Calculated properties

At the r2SCAN+D3(BJ) level, Sc4Ge2Br3Cl in Cm, monoclinic shows a theoretical band gap of 0.00 eV.
At the r2SCAN level, Rb2HOCl in P2_1/m, monoclinic shows a theoretical band gap of 4.21 eV.
According to PET-MAD-S 1.6 (machine-learned potential), AlSc2N3 in P-3m1, trigonal has a shear modulus (Hill average) of 163.9 GPa, a Young's modulus (Hill average) of 391.8 GPa, an elastic constant C11 of 445.3 GPa, an elastic constant C12 of 112.5 GPa, an elastic constant C13 of 82.48 GPa and an elastic constant C33 of 484.3 GPa.
According to r2SCAN, In2AlLaO6 in R-3, rhombohedral has a density of 5.864 g/cm³, a mean distance to the nearest neighbour of 2.035 Å, a lattice constant a of 5.336 Å, a lattice constant c of 16.93 Å and a mean distance from the In site to its 3 nearest neighbours of 2.104 Å.
At the r2SCAN+D3(BJ) level, Mo2V3 in I4/mmm, tetragonal shows a volume of 13.8 Å³/atom.
According to r2SCAN, AlSc7N8 in Cmmm, orthorhombic has an energy of formation of -2.05 eV/atom.
At the PET-OMAD-S (machine-learned potential) level, Cs2SnCl4IBr in I4mm shows an energy of formation of -1.46 eV/atom.
At the PBE0 level, stannite SnCdCu2S4 (under uniaxial strain of -1.2% in the [001] direction) shows a volume of 21.4 Å³/atom.
At the PET-MAD-S 1.6 (machine-learned potential) level, Ta3VW4 in Cmmm shows a lowest optical phonon at the zone centre (negative if imaginary) of 112.0 cm⁻¹.
According to PBEsol+SOC, ZnO in P3m1, trigonal has a theoretical band gap of 0.60 eV. When ZnO (P63mc) is measured, the band gap is 3.37 eV (powder, 10 K, photoluminescence).
At the r2SCAN+rVV10+SOC level, BiY3Se4F4 in P3m1, trigonal shows an energy of formation of -2.76 eV/atom.
According to PBEsol, Ni4LaSi in Cmmm, orthorhombic has a density of states within about 0.4 eV of the Fermi level of 0.611 states/eV per atom.
According to SOGGA, SnGe in Pmma, orthorhombic has a density of states within about 0.2 eV of the Fermi level of 0.094 states/eV per atom.
According to PBEsol, PdTa in P4/nmm, tetragonal has a volume of 16.1 Å³/atom.
According to PBEsol, ZnHgBeSe3 in Imm2, orthorhombic (remark: without LO-TO splitting) has a top optical phonon of 486 cm-1.
At the Stillinger-Weber (force field) level, Cd2HgS2Te in Imm2 shows a shear modulus (Hill average) of 25.96 GPa, a Young's modulus (Hill average) of 67.10 GPa, a Poisson's ratio (Hill average) of 0.292, a longitudinal speed of sound in a polycrystal of 3.780 km/s, a transverse speed of sound in a polycrystal of 2.047 km/s and an elastic Debye temperature of 225.1 K.
According to TM, Fe4Nb in I4/mmm, tetragonal has a volume of 12.5 Å³/atom.
According to LDA+U, SmLiS2 in R-3m, rhombohedral has a density of states within about 0.2 eV of the Fermi level of 0.968 states/eV per atom, a mean Fermi velocity of 1.465 10⁵ m/s, a spin polarisation near the Fermi level of 83.74 % and a largest spin moment on one atom of 5.276 μB.
At the HSE06 level, Cr4Ir3Rh in I4/mmm shows a density of states within about 0.4 eV of the Fermi level of 0.544 states/eV per atom, a shear modulus (Hill average) of 204.8 GPa, a Young's modulus (Hill average) of 510.6 GPa, a highest zone-centre vibration of the computed cell of 242.0 cm⁻¹, a Poisson's ratio (Hill average) of 0.246 and a longitudinal speed of sound in a polycrystal of 6.454 km/s.
According to HSE06, PdRaBr6 in R-3m, rhombohedral has a volume of 33.1 Å³/atom.
At the PET-MAD-S 1.6 (machine-learned potential) level, Sb4SSe5 in C2/m, monoclinic shows a shear modulus (Hill average) of 14.95 GPa, a Young's modulus (Hill average) of 37.18 GPa, a Poisson's ratio (Hill average) of 0.243, a longitudinal speed of sound in a polycrystal of 2.893 km/s, a transverse speed of sound in a polycrystal of 1.685 km/s and an elastic Debye temperature of 181.5 K.
At the vdW-DF-cx level, AgCu2PS4 in Pmn21 (+1.6% biaxial strain in the (001) plane, other dimensions held) shows a theoretical band gap of 1.04 eV.
At the PBEsol level, Zn3Au2Pt in P4/mmm, tetragonal shows a volume of 14.9 Å³/atom.
At the r2SCAN level, KZn2AlS4 in I-42m (remark: without LO-TO splitting) shows a top optical phonon of 459 cm-1.